First-principles data

## Pt (Fm-3m)
r²SCAN+rVV10 results
DOS near E$_F$ (about ±0.2 eV): 1.750 states/eV per atom
average band velocity magnitude at E$_F$: 4.425 10⁵ m/s
ħω_p (directional average): 8.896 eV
direction-averaged ρλ: 3.566 10⁻¹⁶ Ω m²
measured: plasma energy = 5.15 eV (Drude fit by eye to infrared optical constants)

## Ba2ZrSi2O8 (P4bm)
DFT (PBE) results
remark: doubtful
directional harmonic mean hole mass ⟨1/m$_h$*⟩⁻¹: 3.136 m0

## O$_6$PbSrTi$_2$ (Amm2), -2% biaxial strain in the (001) plane
SevenNet-l3i5+D3(BJ) (machine-learned potential) results
volume: 12.5 A^3/atom

## ZnGePSb (I212121)
SevenNet-l3i5 (machine-learned potential) results
volume: 24.5 A^3/atom

## ClHTl$_2$ (P4/mbm)
PET-OMAD-S (machine-learned potential) results
ΔE$_f$: -0.27 eV atom⁻¹

## NSiWZr (R3m)
DFT-LDA results
volume: 13.7 A^3/atom

## AgZr$_2$ (I4/mmm), at 6 GPa
MEAM (force field) results
remark: doubtful: it relaxed to a cell whose proportions differ from the given one's by over 8%
volume: 20.1 A^3/atom
measured: AgZr2 (I4/mmm) at ambient pressure: volume = 21.08 Å³/atom (diffraction)

## rhombohedral LaAlO3 (R-3c)
PET-OMat-S (machine-learned potential) results
volume: 11.1 A^3/atom
measured: volume = 11.05 Å³/atom (diffraction)